{"formula": "Fe3Co2Ni", "sg": "P4/mmm, no. 123", "xc": "MACE-MPA-0 (machine-learned potential)", "G_VRH [GPa]": 79.81, "Hill-averaged Young's modulus [GPa]": 210.1, "elastic stiffness c11 [GPa]": 242.2, "elastic stiffness c12 [GPa]": 169.6, "elastic stiffness c13 [GPa]": 164.6, "elastic stiffness c33 [GPa]": 234.6}
{"formula": "cubic BAs", "xc": "PET-OMat-S (machine-learned potential)", "G_VRH [GPa]": 119.2, "Hill-averaged Young's modulus [GPa]": 272.6, "elastic stiffness c11 [GPa]": 257.4, "elastic stiffness c12 [GPa]": 62.63, "elastic stiffness c44 [GPa]": 136.4, "Poisson's ratio (Hill)": 0.144, "measured": "shear modulus 128 GPa (cubic), Young's modulus 388 GPa (cubic, single crystal), C11 285 GPa (zinc blende, single crystal, surface acoustic waves and picosecond ultrasonics), C12 79.5 GPa (cubic, single crystal, 298 K), C44 149 GPa (zinc blende, single crystal, 300 K, picosecond ultrasonics with literature bulk modulus), Poisson's ratio 0.22 (cubic)"}
{"formula": "SnGeSi2O8", "sg": "P-1, no. 2", "xc": "MACE-MPA-0 (machine-learned potential)", "G_VRH [GPa]": 145.6, "Hill-averaged Young's modulus [GPa]": 361.5, "max. Γ phonon freq. (computed cell) [1/cm]": 832.2, "enthalpy of mixing ΔH_mix from the P21/c end members GeSiO4 and SnSiO4 [meV atom⁻¹]": 21.91, "Poisson's ratio (Hill)": 0.241, "longitudinal acoustic velocity (polycrystalline average) [km s⁻¹]": 8.835}
{"formula": "AlIn3Sb3N", "sg": "R3m, no. 160", "xc": "MACE-MPA-0 (machine-learned potential)", "G_VRH [GPa]": 16.08, "Hill-averaged Young's modulus [GPa]": 43.69, "max. Γ phonon freq. (computed cell) [1/cm]": 550.5, "enthalpy of mixing ΔH_mix from the P-43m end members In4Sb3N and Al4Sb3N [meV atom⁻¹]": -15.26}
{"formula": "La2ScAlO6", "sg": "R-3, no. 148", "xc": "SevenNet-l3i5 (machine-learned potential)", "remark": "doubtful: the cell is unstable against strain in DFT", "G_VRH [GPa]": 74.68, "Hill-averaged Young's modulus [GPa]": 194.9, "elastic stiffness c11 [GPa]": 286.7, "elastic stiffness c12 [GPa]": 133.8, "elastic stiffness c13 [GPa]": 96.19, "elastic stiffness c33 [GPa]": 277.6}
{"formula": "Ba2NaAgCu2O4", "sg": "P-1", "xc": "r2SCAN", "G_VRH [GPa]": 14.62, "Hill-averaged Young's modulus [GPa]": 39.66, "Poisson's ratio (Hill)": 0.356, "longitudinal acoustic velocity (polycrystalline average) [km s⁻¹]": 3.453, "transverse wave speed cT in a polycrystalline solid [km s⁻¹]": 1.631, "elastic Debye temperature θD [K]": 208.4}
{"formula": "ordered InSb0.75As0.25", "sg": "P-43m, no. 215", "xc": "PET-OMat-S (machine-learned potential)", "G_VRH [GPa]": 18.73, "Hill-averaged Young's modulus [GPa]": 48.08, "enthalpy of mixing ΔH_mix from the F-43m end members InAs and InSb [meV atom⁻¹]": 10.79, "Poisson's ratio (Hill)": 0.283, "hardness (Vickers, empirical estimate) [GPa]": 2.829, "longitudinal acoustic velocity (polycrystalline average) [km s⁻¹]": 3.396}
{"formula": "TiMoAlC", "sg": "P-3m1, no. 164", "xc": "PET-MAD-S 1.6 (machine-learned potential)", "G_VRH [GPa]": 110.2, "Hill-averaged Young's modulus [GPa]": 264.9, "elastic stiffness c11 [GPa]": 280.5, "elastic stiffness c12 [GPa]": 69.41, "elastic stiffness c13 [GPa]": 90.76, "elastic stiffness c33 [GPa]": 269.8}
{"formula": "TiCl4", "sg": "P2/c, no. 13", "xc": "PET-OMat-S+D3(BJ) (machine-learned potential)", "G_VRH [GPa]": 7.12, "Hill-averaged Young's modulus [GPa]": 18.05}
{"formula": "ordered Mg0.5Cd0.5O", "sg": "P4/mmm, no. 123", "xc": "CHGNet 0.3.0 (machine-learned potential)", "G_VRH [GPa]": 48.54, "Hill-averaged Young's modulus [GPa]": 131.1, "enthalpy of mixing ΔH_mix from the Fm-3m end members CdO and MgO [meV atom⁻¹]": 144.8, "Poisson's ratio (Hill)": 0.351, "longitudinal acoustic velocity (polycrystalline average) [km s⁻¹]": 6.010, "transverse wave speed cT in a polycrystalline solid [km s⁻¹]": 2.882}
{"formula": "Cd3ZnHgSeTe4", "sg": "C222", "xc": "Stillinger-Weber (force field)", "G_VRH [GPa]": 20.47, "Hill-averaged Young's modulus [GPa]": 53.56, "max. Γ phonon freq. (computed cell) [1/cm]": 252.4, "enthalpy of mixing ΔH_mix from the I-4m2 end members Cd3Hg2SeTe4 and Cd3Zn2SeTe4 [meV atom⁻¹]": 1.057, "Poisson's ratio (Hill)": 0.308, "longitudinal acoustic velocity (polycrystalline average) [km s⁻¹]": 3.424}
{"formula": "SnGeSi4N8", "sg": "Pm", "xc": "PBEsol", "G_VRH [GPa]": 80.40, "Hill-averaged Young's modulus [GPa]": 211.4}